With r2SCAN+SOC, we obtain for InTe [I4/mcm, No. 140] a formation energy of -0.38 eV/atom. Measurements on it find a formation enthalpy of -71.2 kJ/mol (298.15 K, direct synthesis in a calorimetric bomb).

Calculations on Hf4CAs4 [I4/mmm, No. 139] with SCAN (remark: doubtful: it includes the strain energy of another functional's geometry) yield a formation energy of -0.42 eV/atom.

With PBE, we obtain for CuCoMnGe2 [Pmma] a formation energy of -0.14 eV/atom.

With PBE, we obtain for Fe2OS [R3m, No. 160] a formation energy of -0.47 eV/atom.

Calculations on InGaBAs3 [P3m1] with PBEsol yield a formation energy of 0.08 eV/atom.

With MACE-MPA-0 (machine-learned potential), we obtain for CdSnO2 [P4mm, No. 99] (remark: doubtful: it includes the strain energy of another functional's geometry) a formation energy of -1.11 eV/atom.

With revTPSS, we obtain for ordered Ca0.5Sr0.5ZrO3 [P4/mmm, No. 123] (remark: doubtful: it includes the strain energy of another functional's geometry) a formation energy of -3.23 eV/atom.

With PBE+D3(BJ), we obtain for Sn3As4 [I-43d, No. 220] (remark: doubtful: it includes the strain energy of another functional's geometry) a formation energy of 0.13 eV/atom.

With r2SCAN, we obtain for TiPtNi2Si8 [Cmmm] (remark: doubtful: it includes the strain energy of another functional's geometry) a formation energy of -0.26 eV/atom.

Calculations on Co3Ga3Al4 [Im-3m] with PBE yield a formation energy of -0.25 eV/atom.

Calculations on ScZnSi [P-6m2, No. 187] with r2SCAN yield a formation energy of -0.55 eV/atom.

With SevenNet-0 (machine-learned potential), we obtain for CaAl2ZrSe6 [I-42m, No. 121] a formation energy of -0.90 eV/atom.

With SevenNet-l3i5 (machine-learned potential), we obtain for BaSrHfSnO6 [P4/n, No. 85] a formation energy of -2.80 eV/atom.

With PET-OMat-S (machine-learned potential), we obtain for NaLi2CuHfSe4 [P-42m] a formation energy of -1.07 eV/atom.

Calculations on AgInSnO4 [Pmc2_1, No. 26] with MACE-MPA-0 (machine-learned potential) yield a formation energy of -1.28 eV/atom.

With PBEsol, we obtain for Ca2Fe2OS2F2 [I4/mmm] a formation energy of -2.06 eV/atom.

Calculations on CSi7 [P-43m, No. 215] with r2SCAN (remark: doubtful: it includes the strain energy of another functional's geometry) yield a formation energy of 0.17 eV/atom.

Calculations on NaO3 [I4/mcm] with SevenNet-l3i5 (machine-learned potential) yield a formation energy of -0.56 eV/atom.

With PBE, we obtain for Mo3Co8Al [R3m] a formation energy of -0.02 eV/atom.

Calculations on Hf2ZrSnO8 [Pmm2, No. 25] with MACE-MPA-0 (machine-learned potential) yield a formation energy of -3.12 eV/atom.

Calculations on ordered Ta0.4Nb0.6P [R-3m, No. 166] with r2SCAN yield a formation energy of -0.62 eV/atom.

Calculations on TaTiGe2Si2 [F222, No. 22] with MACE-MPA-0 (machine-learned potential) yield a formation energy of -0.40 eV/atom.

Calculations on Y2Sc5N7 [R-3m, No. 166] with PET-MAD-S 1.6 (machine-learned potential) yield a formation energy of -2.11 eV/atom.

With AM05, we obtain for IrPtGeSi [Pmn2_1, No. 31] (remark: doubtful: it includes the strain energy of another functional's geometry) a formation energy of -0.62 eV/atom.

With PET-MAD-S 1.6 (machine-learned potential), we obtain for Hf4CN3 [C2/m, No. 12] (relaxed from C2/m polymorph 1) a formation energy of -1.76 eV/atom.

Calculations on Ge2Y2Te5 [P-3m1, No. 164] with LDA yield a formation energy of -0.79 eV/atom.

Calculations on BiGaSe2Te [R3m, No. 160] with rev-vdW-DF2 yield a formation energy of -0.30 eV/atom.

With r2SCAN, we obtain for LiTaO3 [Pnma] (remark: doubtful: it includes the strain energy of another functional's geometry) a formation energy of -2.86 eV/atom. Experimentally, LiTaO3 (hexagonal, R3c) has a formation enthalpy of -1419.2 kJ/mol (298 K).

Calculations on MoPbS4 [Cmmm, No. 65] with PBEsol yield a formation energy of -0.19 eV/atom.

With rev-vdW-DF2, we obtain for RuGa2 [Fddd, No. 70] (remark: doubtful: it includes the strain energy of another functional's geometry) a formation energy of -0.37 eV/atom. In experiments on it, the formation enthalpy is -123 kJ/mol (powder, high-temperature direct synthesis calorimetry).

With PBEsol, we obtain for Cs2O6BrCl [Cm] a formation energy of -0.83 eV/atom.

With PBE, we obtain for ordered Mg0.5Cd0.5Ti2O4 [F-43m, No. 216] (remark: doubtful: it includes the strain energy of another functional's geometry) a formation energy of -2.55 eV/atom.